Calculated properties

PBEsol+U run on Cd2 Mn3 O8 in C2/m, monoclinic finished: largest single-site spin moment (m_max) = 2.923 μB
r2SCAN run on rhombohedral Cr2Se3 in R-3 finished: largest single-site spin moment (m_max) = 3.237 μB [measured: ordered moment 2.6 μB (for Cr, 6.5 K, quoted from the magnetic structure study of Adachi et al.)]
PBE+U run on Fe1 Mn4 O8 V1 in C2/m, monoclinic finished: largest single-site spin moment (m_max) = 4.610 μB
HSE03 run on Na2PrTe2F in Cmmm finished: largest single-site spin moment (m_max) = 1.919 μB